crystal, space group, system, method, result, observed
cubic Al2LiY, Fm-3m, -, DFT-r2SCAN, V/N 20 Å^3/atom, -
triclinic Al3O6Sc, P1, -, DFT-r2SCAN, high-frequency dielectric constant ε∞ 2.68; frequency of the lowest Γ-point optical mode 143 cm^-1; highest zone-centre phonon wavenumber with the longitudinal-optical (LO) correction 1013 cm^-1, -
cubic AuLiTe, F-43m, -, r2SCAN+rVV10, net magnetic moment μ 0.0 μ_B/atom, -
tetragonal CoGa4Ti5, P4/mmm, -, DFT-r2SCAN, density 6.38 g/cm³; signed distance to the hull of all other phases (positive above) 44 meV per atom; crystal binding energy relative to isolated atoms 4.42 eV/atom; density of states at the Fermi level 0.63 per eV per atom, -
hexagonal AsHgK, P6_3/mmc, -, DFT-HSE06, electronic band gap at the HSE06 level 0.00 eV, "band gap = 0.14 eV (single crystal, thermal activation fit of resistivity)"
CdCl2-type Br2Cd, -, -, "r2SCAN+D4, averaged at 300 K", average hole effective mass 1.50 m₀, -
InSCl, Pmmn, -, "r2SCAN+rVV10, averaged at 300 K", average hole effective mass 0.88 m₀, -
orthorhombic P2Si3, Imma, -, DFT-r2SCAN, density 2.16 g/cm³; crystal binding energy relative to isolated atoms 4.26 eV/atom, -
Rb2AuRhF6, Fm-3m, -, the Bethe-Salpeter equation (on r2SCAN's bands), BSE-calculated electron–hole binding energy of the lowest-lying spin-singlet exciton 1.187 eV; exciton singlet–triplet splitting 495.2 meV, -
cubic Cu4NbPd, F-43m, -, DFT-PBEsol, ω_log 16.2 meV; clean-limit London penetration depth 64 nm; ξ_clean 128 nm; superconducting gap anisotropy on the Fermi surface 60 %; λ × mean-squared phonon energy 175 meV², -
hexagonal KNbS2, P6_3/mmc, -, DFT-HSE06, calculated energy band gap 1.4 eV, -
CaIn4P4, P-3m1, -, DD-r2SCANH with spin-orbit coupling, calculated energy band gap 1.2 eV, -
tetragonal Ge3In2O2, P-42_1m, temperature: 300, "Boltzmann equation in PET-MAD, on a structure that the potential relaxed and DFT didn't", "isotropic average of the lattice thermal conductivity κl at 300 K from MLP-based BTE calculations 12.82 W/m-K; phonon thermal conductivity in the direction of highest conductivity at 300 K from Boltzmann transport calculations with an ML potential 13.66 W/m-K; min. principal κL (300 K, BTE, MLIP) 11.13 W/m-K; ratio of maximum to minimum directional lattice thermal conductivity at 300 K from the Boltzmann transport equation with a machine learning interatomic potential 1.23; directionally averaged lattice thermal conductivity κL of the isotopically pure crystal at 300 K from the phonon BTE with an ML potential 13.06 W/m-K; mean frequency-normalised phonon linewidth at 300 K from MLIP-based Boltzmann transport 1.4 %", -
hexagonal CGa2Ti2, P6_3/mmc, "wavelength: 532, thickness: 10", "PBEsol, from the optical spectrum", free-carrier plasma frequency ωp 4.27 eV, -
rhombohedral Cl2CuLi, R-3m, -, DFT-r2SCAN, enthalpy of formation -1.3 eV/atom, -
orthorhombic BiGe2P3, Pnma, -, r2SCANh, net magnetic moment μ 0.0 μ_B/atom, -
CSnZr2 MAX phase, -, temperature: 1600, "PET-MAD, by classical dynamics at 300 K", linear expansion coefficient α at 300 K from uMLIP molecular dynamics 9.3 ppm/K, -
InGaSe2, R3m, -, r2SCAN+rVV10, calculated minimum vertical gap of the isolated monolayer minus its band gap 0.09 eV; ionisation energy of a free-standing layer 6.21 eV; work function difference ΔΦ between the two faces of a free-standing layer 0.26 eV; calculated band gap shift of the free-standing single layer relative to the bulk 1.17 eV; areal magnetization of an isolated monolayer 0 μB per nm², -
LiCrTiS4, P2/m, -, DFT-HSE06, calculated energy band gap 1.0 eV, -
orthorhombic BiTe6Y, Amm2, -, r2SCAN+rVV10, enthalpy of formation -0.6 eV/atom, -
Sb4O5, P3m1, -, "r2SCAN with independent particles and HSE06's gap, at 589 nm", optical birefringence at λ = 589 nm (provided ħω is below the direct bandgap) 0.003; index of refraction at λ = 589 nm (if hν is below the direct bandgap) 2.29, -
Ho2ZnTiO6, P21/c, -, DFT-PBEsol, high-frequency dielectric constant ε∞ 5.41; frequency of the lowest Γ-point optical mode 44 cm^-1; highest zone-centre phonon wavenumber with the longitudinal-optical (LO) correction 706 cm^-1; average frequency ω_avg of the polar lattice vibrations 103 cm^-1, -
tetragonal PbSn, P4/mmm, -, DFT-PBEsol, density 9.55 g/cm³; density of states at the Fermi level 0.42 per eV per atom, -
hexagonal MgP2W, P-6m2, -, r2SCAN+rVV10, density 6.87 g/cm³; crystal binding energy relative to isolated atoms 4.79 eV/atom; density of states at the Fermi level 0.089 per eV per atom, -
hexagonal C2ReTi, P6_3/mmc, -, DFT-r2SCAN, net magnetic moment μ 0.0 μ_B/atom, -
hexagonal N3ScTi2, P6_3/mmc, -, DFT-r2SCAN, density 4.99 g/cm³; signed distance to the hull of all other phases (positive above) 76 meV per atom; crystal binding energy relative to isolated atoms 6.58 eV/atom; density of states at the Fermi level 0.25 per eV per atom, -
Li2IrCu, Pmmm, -, DFT-r2SCAN, density 8.87 g/cm³; crystal binding energy relative to isolated atoms 3.64 eV/atom; density of states at the Fermi level 0.446 per eV per atom, -
trigonal AgLi2, P-3m1, -, DFT-r2SCAN, density 4.16 g/cm³; crystal binding energy relative to isolated atoms 2.14 eV/atom; density of states at the Fermi level 0.336 per eV per atom, -
cubic Br6Rb2S, Fm-3m, gap: G0W0, "the Bethe-Salpeter equation (on r2SCAN's bands, from G0W0's gap)", calculated excitation energy of the lowest bright exciton (using the G0W0 quasiparticle gap) 2.41 eV, -
cubic perovskite BaMoO3, Pm-3m, -, "r2SCAN, from the optical spectrum", free-carrier plasma frequency ωp 3.16 eV, -
monoclinic NaOTl, P2_1/m, -, G0W0 from r2SCAN (with r2SCAN's spin-orbit coupling added), "calculated direct bandgap Eg,dir (G0W0 with SOC) 2.91 eV; calculated difference between the direct and fundamental band gaps (G0W0+SOC) 0.76 eV", -
orthorhombic K2LiNbO4, Amm2, -, DFT-HSE06, calculated Eg (direct) 4.18 eV, -